Calculated properties

Q: What does PET-OMAD-S (machine-learned potential) give for GeSi3 (space group R3m) (-1.6% biaxial strain in the (0001) plane)?
A: The volume is 20 Å³ per atom.

Q: What does PBEsol give for Cu2 Ge1 S2 Te1 (space group Cm)?
A: The volume is 20 Å³ per atom.

Task: estimate the PBEsol result for cubic TiC.
Answer: volume 10 Å³ per atom
In experiments on it, the volume is 10.13 Å³/atom (diffraction).

Q: What does SCAN+rVV10 give for As2 Ni1 Sr1 Ti1 (space group I-4m2)?
A: The volume is 20 Å³ per atom.